Calculated properties

According to PBEsol+DMFT, NiAs-type VS (at 5 GPa) has a largest lasting moment of a d shell in the paramagnet of 0.387 μB, a largest instantaneous moment of a d shell of 1.929 μB and a mass enhancement of the quasiparticles of 1.448.

According to DFT-PBEsol, CoGeO3 in R32 (spins ferromagnetic) has a density of states within about 0.4 eV of the Fermi level of 0.556 states/eV per atom, a spin polarisation near the Fermi level of -79.75 % and a largest spin moment on one atom of 2.523 μB. As measured, CoGeO3 (C2/c) has an ordered moment of 2.86 μB (single crystal, for Co, 3 K, single-crystal neutron diffraction).

According to DFT-r2SCAN, orthorhombic V5Re6Si in Cmmm has a volume of 13.7 Å³/atom.

According to DFT-PBEsol, černýite (Cu2CdSnS4) (+1% uniaxial strain along [110]) has a volume of 20.8 Å³/atom.

At the PBEsol+SOC level, tetragonal NpCo2Ge2 in I4/mmm shows a density of states within about 0.2 eV of the Fermi level of 1.651 states/eV per atom, a largest spin moment on one atom of 3.054 μB and a largest orbital moment on one atom, in size of 3.085 μB.

At the DFT-r2SCAN level, tetragonal Zr2Pd2Sn in P4/mbm shows a density of states within about 0.2 eV of the Fermi level of 0.460 states/eV per atom.

At the OFR2 level, cubic ZrB12 in Fm-3m (+1% biaxial strain in the (001) plane) shows a density of states within about 0.4 eV of the Fermi level of 0.103 states/eV per atom, an energy relative to the unstrained cell of 2.297 meV/atom and a mean in-plane stress, positive in tension of 4.952 GPa.

At the DFT-r2SCAN level, B20 CrGe in P213 (spins parallel) (remark: doubtful) shows a volume of 13.9 Å³/atom.